Ca2La4Sn2AsN (I4/mmm, no. 139) | r²SCAN | density: 5.331 g/cm³ | mean distance to the nearest neighbour: 2.759 Å | lattice constant a: 7.628 Å | lattice constant c: 10.30 Å | mean distance from the As site to its 6 nearest neighbours: 2.817 Å
CaLuSe2 (R-3m, no. 166) | GGA-PBEsol | energy of formation: -1.84 eV per atom
TiPd2Cd (P4/mmm) | HSE (remark: doubtful: it includes the strain energy of another functional's geometry) | energy of formation: -0.65 eV per atom
TiRh2 (Cmmm, no. 65) | r2SCAN+SOC | volume: 14.2 Å³ per atom
ZrSe (Pnma, no. 62), on the lattice of TiSe | HSE | density of states within about 0.4 eV of the Fermi level: 0.257 states/eV per atom
Sc2Sn (P63/mmc, no. 194) | GGA-PBEsol | elastic constant C33: 154.2 GPa | elastic constant C44: 42.09 GPa | Poisson's ratio (Hill average): 0.282 | longitudinal speed of sound in a polycrystal: 4.981 km/s | transverse speed of sound in a polycrystal: 2.743 km/s | elastic Debye temperature: 325.7 K
BaSrCuGa (R3m, no. 160) | DFT-LDA | volume: 32.4 Å³ per atom
MgCdSe2 (P-4m2, no. 115), -3.6% biaxial strain in the (001) plane | GGA-PBEsol | energy relative to the unstrained cell: 10.20 meV/atom | mean in-plane stress, positive in tension: -1.703 GPa
half-Heusler HfPtGe (F-43m), +2.4% uniaxial strain along [001] | LDA (VWN) (remark: doubtful: the result may owe much to the strain of another method's geometry) | calculated smallest direct gap: 0.944 eV
TaTiC2 (P4/mmm, no. 123) | GGA-PBEsol | volume: 10.5 Å³ per atom
AgIn5Te8 (P-42m, no. 111) | r²SCAN | calculated band gap: 0.70 eV [measured: band gap = 1.11 eV (optical)]
vanadium monoselenide (P63/mmc, no. 194), +1% uniaxial strain along [0001] | r²SCAN (remark: not the ground state) | volume: 19.4 Å³ per atom [measured: unstrained VSe (P63/mmc): volume = 16.59 Å³/atom (diffraction)]
strontium orthosilicate (I4/mmm, no. 139) | AM05 | elastic constant C13: 83.86 GPa | elastic constant C33: 237.5 GPa | elastic constant C44: 73.94 GPa | Poisson's ratio (Hill average): 0.242 | longitudinal speed of sound in a polycrystal: 6.784 km/s | transverse speed of sound in a polycrystal: 3.956 km/s
Ga5BN6 (P3m1, no. 156) | r²SCAN | static permittivity: 15.5
K3SbTe4 (I-43m, no. 217) | mBJ | mean electron mass: 0.53 electron masses
Cu2ZrP2 (P-3m1, no. 164) | GGA-PBEsol | density of states within about 0.2 eV of the Fermi level: 0.148 states/eV per atom